rhenium pentabromide (P$\bar{1}$, no. 2); r²SCAN+rVV10; formation energy per atom: -0.36 eV per atom
YRh (Cmcm, no. 63); r2SCAN meta-GGA; formation energy per atom: -0.81 eV per atom [lab value: YRh (Pm-3m): formation enthalpy = -152.2 kJ/mol (powder, direct synthesis calorimetry at 1473 K)]
KAcCdSe$_{3}$ (P2$_{1}$/m, no. 11); r²SCAN+rVV10; formation energy per atom: -1.57 eV per atom
Rb$_{2}$SrCd$_{2}$O$_{4}$ (C2/m, no. 12); r2SCAN meta-GGA; formation energy per atom: -1.64 eV per atom
GaTa$_{4}$Te$_{8}$ (F$\bar{4}$3m, no. 216); r²SCAN+rVV10; formation energy per atom: -0.41 eV per atom
Ca5Si2As6 (Pbam); r2SCAN meta-GGA; formation energy per atom: -1.03 eV per atom
CoNi2Cu (R3m); r2SCAN meta-GGA; formation energy per atom: 0.03 eV per atom
Li$_{4}$Ag$_{4}$Al (I4/mmm, no. 139); r2SCAN meta-GGA; formation energy per atom: -0.17 eV per atom
Cu$_{4}$MnSe$_{4}$ (I$\bar{4}$2m, no. 121); r2SCAN meta-GGA; formation energy per atom: -0.34 eV per atom
Ba$_{3}$Ag$_{4}$Al$_{7}$ (C2/m, no. 12); r2SCAN meta-GGA; formation energy per atom: -0.21 eV per atom
K$_{3}$MnNp$_{2}$Te$_{6}$ (C2/m, no. 12); r²SCAN+rVV10; formation energy per atom: -1.19 eV per atom
C$_{24}$H$_{40}$FeN$_{2}$O$_{4}$ (P$\bar{1}$, no. 2); r²SCAN+rVV10; formation energy per atom: -0.25 eV per atom
Ba$_{3}$Pd$_{4}$As$_{4}$ (C2/m, no. 12); r2SCAN meta-GGA; formation energy per atom: -0.96 eV per atom
MgCrRh$_{14}$ (P4/mmm, no. 123); r2SCAN meta-GGA; formation energy per atom: -0.09 eV per atom
Sr$_{2}$RhSi (Amm2, no. 38); r2SCAN meta-GGA; formation energy per atom: -0.55 eV per atom
Fe$_{3}$(H$_{2}$)$_{4}$(PO$_{4}$)$_{2}$ (P$\bar{1}$, no. 2); r²SCAN+rVV10; formation energy per atom: -1.21 eV per atom
V$_{2}$O$_{3}$F (Amm2, no. 38); r²SCAN+U; formation energy per atom: -2.67 eV per atom
YBiO$_{2}$S (P2$_{1}$/m, no. 11); r2SCAN meta-GGA; formation energy per atom: -2.26 eV per atom
TiTaNbW (F$\bar{4}$3m, no. 216); r2SCAN meta-GGA; formation energy per atom: 0.00 eV per atom
CaAu3Sb (P21/c); r2SCAN meta-GGA; formation energy per atom: -0.48 eV per atom
PdAg$_{2}$Au$_{2}$ (P$\bar{1}$, no. 2); r2SCAN meta-GGA; formation energy per atom: -0.10 eV per atom
K4Tm3ScSe8 (R-3m); r²SCAN+rVV10; formation energy per atom: -2.00 eV per atom
NaPuC<sub>2</sub>O<sub>6</sub> (Pmc2<sub>1</sub>); r2SCAN meta-GGA; formation energy per atom: -2.19 eV per atom
Zr4AlSi (I422); r2SCAN meta-GGA; formation energy per atom: -0.60 eV per atom
KHg2RhF8 (P2/m); r2SCAN meta-GGA; formation energy per atom: -1.90 eV per atom
RbAgMnSe2 (Cmme); r²SCAN+rVV10; formation energy per atom: -0.91 eV per atom
V$_{2}$RhPt$_{5}$ (Pbam, no. 55); r2SCAN meta-GGA; formation energy per atom: -0.51 eV per atom
Tl$_{2}$CaF$_{8}$ (C2/m, no. 12); r2SCAN meta-GGA; formation energy per atom: -2.59 eV per atom
SrCaMg2 (P4/mmm); r2SCAN meta-GGA; formation energy per atom: -0.06 eV per atom
GaMn<sub>2</sub>YC (Cmcm); r2SCAN meta-GGA; formation energy per atom: -0.35 eV per atom
Ca$_{3}$Mg$_{2}$Zn$_{2}$ (C2/m, no. 12); r2SCAN meta-GGA; formation energy per atom: -0.15 eV per atom
MnRu$_{3}$ (Pmmn, no. 59); r2SCAN meta-GGA; formation energy per atom: -0.01 eV per atom